DFT results

Compound  Space group  System  experiment  Method  Result
FrTaCl6  C2/c  -  -  rev-vdW-DF2  reaction energy for hydrolysis to HCl -0.11 eV per H₂O
NH4PCl4  P21  -  -  PBE+D3  magnetic moment 0.00 μ_B/atom
LiPN2  I-42d  -  -  r²SCAN+rVV10  modulus of elasticity in shear 107 GPa; Young's modulus E 259 GPa
ClO  P-1  -  -  r²SCAN+D4  D_calc 2.04 g/cc; energy relative to the most stable decomposition products 172 meV/atom
CaPdGe  P213  -  -  r²SCAN  magnetic moment 0.00 μ_B/atom
NiPtF6  R-3  -  volume = 12.00 Å³/atom (diffraction)  r²SCAN+U  atomic volume 12.0 Å³ per atom
ZnReF6  P4/m  transition: Néel  -  LDA force theorem  θCW (magnetic force theorem) -469 K; spin-wave bandwidth (magnetic force theorem) 151 meV; spin-wave velocity c from force-theorem calculations 88.0 km s⁻¹
LiTaIrIn  F-43m  -  -  HSE  calculated bandgap energy 1.56 eV